- ordered Hf0.5Zr0.5Se2 (P21/m, #11), 2D form, thickness 1 layer: HSE03 calculated bandgap energy 0.92 eV
- Mg3PdCu8 intermetallic (P-4m2, #115), neutral Cu-site vacancy (12-fold site), supercell size: 24 atoms, reference: pure elements: PET-OMat-S (machine-learned potential) E_f 0.91 eV
- cobalt monotelluride (CoTe) (P63/mmc, #194), Fe substitutional on Co, Fe doping level: 12.5%: PBEsol (remark: doubtful: the average over energy may be far from the value at the Fermi level itself, and can even change the other way) density of electronic states g(E) within roughly 0.4 eV on either side of the Fermi level 0.871 states/eV per atom
- GeSc2Se2Te2 (Imm2, #44), (100) facet, 8.3 Å thin film: r²SCAN calculated lowest direct band-gap energy E_dir 0.580 eV
- PtSn4 intermetallic (Ccce, #68), (001) facet, 13.1 Å thin film: PBE average nearest-neighbor distance 2.736 Å, film thickness t from the outermost nuclear positions 11.84 Å, shortest interatomic contact 2.664 Å
- MgZnSn2O6 (R3), neutral Sn vacancy (site 1 of 2), 40-atom cell: PBEsol net magnetic moment of the simulation cell (spin only) 4 μ_B, maximum local spin moment 0.471 μ_B
- cesium platinum carbide Cs2PtC2 (P-3m1, #164): PBEsol calculated bandgap energy 1.18 eV
- V2ON (P4/mmm): PBEsol+U calculated bandgap energy 0.00 eV
- W2Mo5 intermetallic (C2/m, #12): EAM (force field) cell volume per atom 15.8 Å3/atom
- Ge2SiN4 (I-42d, #122), neutral Si-on-Ge antisite, supercell of 28 atoms: PBE+D3(BJ) calculated largest gap near EF 2.656 eV, calculated energy gap between occupied and unoccupied states 2.656 eV
- wurtzite GaP (P63mc), (11-20) surface, 9.7 Å film: HSE06@PBE calculated lowest direct band-gap energy E_dir 2.553 eV [experiment: GaP (P63mc): band gap = 2.19 eV (nanostructure, film, 10 K, photoluminescence excitation)]
- IrCo intermetallic (P63/mmc, #194): SevenNet-0 (machine-learned potential) (remark: not the ground state) cell volume per atom 12.7 Å3/atom
- SnSSe (Imma, #74), (110) facet, 5.3 Å thin film: LAK (remark: doubtful: it includes the strain energy of another functional's geometry) E_surf 0.30 J m⁻²
- ordered GeS0.5Te0.5 (Cm, #8), (010) facet, 16.1 Å thin film: PBE average nearest-neighbor distance 2.532 Å, film thickness t from the outermost nuclear positions 14.58 Å, shortest interatomic contact 2.343 Å
- tungsten ruthenium oxide WRuO4 (Cmmm, #65): PBEsol density of electronic states g(E) within roughly 0.2 eV on either side of the Fermi level 0.460 states/eV per atom, G_Hill 115.6 GPa, E_Hill 304.9 GPa
- Co, (111) film, about 8 Å thick: PBE net magnetic moment μ 1.69 μ_B/atom
- 1T-titanium(IV) selenide, neutral Se-site vacancy, biaxially strained by -3.6% in the (0001) plane, supercell of 27 atoms, titanium-rich: rev-vdW-DF2 (remark: doubtful: it includes the strain energy of another functional's geometry) E_f 0.68 eV
- perovskite lanthanum lutetium oxide, (100) facet, 12.0 Å thin film: MACE-MPA-0 (machine-learned potential) E_surf 1.07 J m⁻²
- indium scandium aluminum nitride In2Sc3AlN6 (Cm, #8): SevenNet-l3i5 (machine-learned potential) ΔEf -1.02 eV atom⁻¹
- ordered HfS0.25Se1.75 (P1, #1): PBE0@PBE calculated largest gap near EF 1.771 eV, calculated energy gap between occupied and unoccupied states 1.771 eV
- Cd3Se2Te (P3m1, #156), (11-20) facet, 8.8 Å thin film: LDA valence band maximum below the vacuum level 5.72 eV
- NaScPd2 intermetallic (P4/mmm, #123): PBE cell volume per atom 19.3 Å3/atom
- Li2AgSn intermetallic (Fm-3m, #225), (110) facet, 6.9 Å thin film: PBE E_surf 0.61 J m⁻²
- WMoSeTe3 (P3m1, #156), neutral Te-site vacancy (site 1 of 3), supercell size: 24 atoms, reference: pure elements: optB88-vdW E_f 2.73 eV
- ordered MgS0.8Te0.2 (R-3m, #166), (11-20) facet, 3.8 Å thin film: MACE-MPA-0 (machine-learned potential) E_surf 0.40 J m⁻²
- Ru2Ir5Co5 intermetallic (P3m1, #156): BLYP density of electronic states g(E) within roughly 0.4 eV on either side of the Fermi level 1.217 states/eV per atom, DOS spin polarization near EF -3.50 %, maximum local spin moment 1.498 μ_B
- lithium thallium germanide LiTlGe (P63mc, #186), Sn substitutional on Tl, Sn doping level: 25%: PBE density of electronic states g(E) within roughly 0.4 eV on either side of the Fermi level 0.283 states/eV per atom
- rutile iridium(IV) oxide: PBEsol density of electronic states g(E) within roughly 0.2 eV on either side of the Fermi level 0.467 states/eV per atom
- BeMg2S2Se (P3m1), neutral Mg-on-Be antisite, 24-atom cell, from the pure elements: r²SCAN E_f -1.55 eV
- Li6CdZn (R-3m): LAK density of electronic states g(E) within roughly 0.4 eV on either side of the Fermi level 0.384 states/eV per atom
- sodium bismuth oxide NaBiO2 (C2/c, #15), (001) facet, 7.2 Å thin film: PBEsol valence band maximum below the vacuum level 4.43 eV
- palladium thiophosphate (Pd3P2S8) (P-3m1, #164), 2D form, layer count 3: PBE+D3(BJ) harmonic average of the effective mass of holes over crystal directions 1.202 m₀